DFT results

Within r²SCAN+D3(BJ), a two-dimensional crystal of HfSn2Se6 (P-31m) (3 layers) is found to have a calculated bandgap energy of 0.65 eV. A sheet of CaBi2O4 (R-3m) (1 layer) was studied in sX-LDA, where its calculated bandgap energy equals 3.51 eV. Within GGA-PBEsol, Pb2SnS3(0 0 1) surface (Immm) (12.4 Å film) is found to have a calculated bandgap energy of 0.58 eV. TiTa2Nb2 (C2/m) was studied in HSE, where its calculated bandgap energy equals 0.00 eV. Within GGA-PBEsol, HfZr3N (Pm-3m) is found to have a calculated bandgap energy of 0.00 eV. Within AM05, the (100) surface of Pb4GeTe5 (I4) (15.0 Å film) is found to have a calculated bandgap energy of 1.05 eV. Sr2Ca(1 1 0) surface (I4/mmm) (14.5 Å film) was studied in r²SCAN, where its calculated bandgap energy equals 0.00 eV. Fe2Sb2SeS (P-1) was studied in HSE, where its calculated bandgap energy equals 1.18 eV. Within r²SCAN+rVV10, Po2Bi2Se (C2/m) (remark: doubtful: the gap is so narrow that the bands may be crossed or inverted) is found to have a calculated bandgap energy of 0.10 eV. ordered CdSe0.25Te0.75 (Cm) was studied in GGA-PBEsol, where its calculated bandgap energy equals 0.32 eV. Within r²SCAN, MnPt3Cu(0 0 1) surface (Cmcm) (5.8 Å film) (remark: not the ground state) is found to have a calculated bandgap energy of 0.00 eV. Within HSE03, TaSn (P2_13) is found to have a calculated bandgap energy of 0.00 eV. A (110)-oriented slab of Ti2ZnGe3 (about 8 Å thick (on the ordered crystal's own axes), with Hf for the outermost Ti) was studied in HSE, where its calculated bandgap energy equals 0.00 eV. Within HSE, Pb6S2TeSe3 (C2) is found to have a calculated bandgap energy of 0.86 eV. Within r²SCAN+SOC, Ta3Si(1 1 0) surface (I-4) (14.4 Å film) is found to have a calculated bandgap energy of 0.00 eV. When bulk Ta3Si (A15, Pm-3n) is measured, the band gap is 0 eV (a metal, no gap). Within r²SCAN, ordered Hf0.5Zr0.5Cu3(11-20) surface (R-3) (11.1 Å film) is found to have a calculated bandgap energy of 0.00 eV. Within LAK, HfBC (P-6m2) is found to have a calculated bandgap energy of 0.00 eV. MgO2 (Pa-3) was studied in HSE, where its calculated bandgap energy equals 6.56 eV. In the lab, MgO2 (Pa-3) shows an optical gap of 4.41 eV (nanostructure, UV-Vis absorption). Nb2MoS5Se (Cm) was studied in HSE06+D3(BJ), where its calculated bandgap energy equals 0.00 eV. Within HSE, the (10-10) surface of Co2Pd (P-62m) (15.5 Å film) is found to have a calculated bandgap energy of 0.00 eV. Hf2ZrIrN (Cmcm) was studied in HSE, where its calculated bandgap energy equals 0.00 eV. Within HISS, BaV2F12 (P1) is found to have a calculated bandgap energy of 5.82 eV. Within SCAN0, Sc5AgSe8 (F-43m) is found to have a calculated bandgap energy of 3.09 eV. Within HSE, LaNb2O6(0 1 0) surface (C2/m) (8.1 Å film) is found to have a calculated bandgap energy of 1.44 eV. Within HSE, SrYAu2Al2 (Pmn21) is found to have a calculated bandgap energy of 0.00 eV. Within HSE, a (001)-oriented slab of MgRuO4 (about 8 Å thick ({101} on the underlying tetragonal axes), with Se for the outermost O) (remark: doubtful) is found to have a calculated bandgap energy of 0.83 eV. Within HSE, a (100)-oriented slab of CaPd2Sn (about 8 Å thick (on the ordered crystal's own axes), with Ge for the outermost Sn) is found to have a calculated bandgap energy of 0.00 eV. Within r²SCAN, Ag2Cu7Al3(0 1 0) surface (Imm2) (16.6 Å film) is found to have a calculated bandgap energy of 0.00 eV. Within N12-SX, ordered Mg0.5Zn0.5Te(1 0 0) surface (Pnma) (11.2 Å film) is found to have a calculated bandgap energy of 2.15 eV. The (110) surface of Ti5In4 (I4/mmm) (14.3 Å film) was studied in HSE, where its calculated bandgap energy equals 0.00 eV. Within HISS+SOC, a (11-20)-oriented slab of YScAu2Ga2 (about 9 Å thick, with Ag for the outermost Au) is found to have a calculated bandgap energy of 0.00 eV. A (100) film of EuZnSbF (about 8 Å thick) was studied in HSEsol, where its calculated bandgap energy equals 0.91 eV.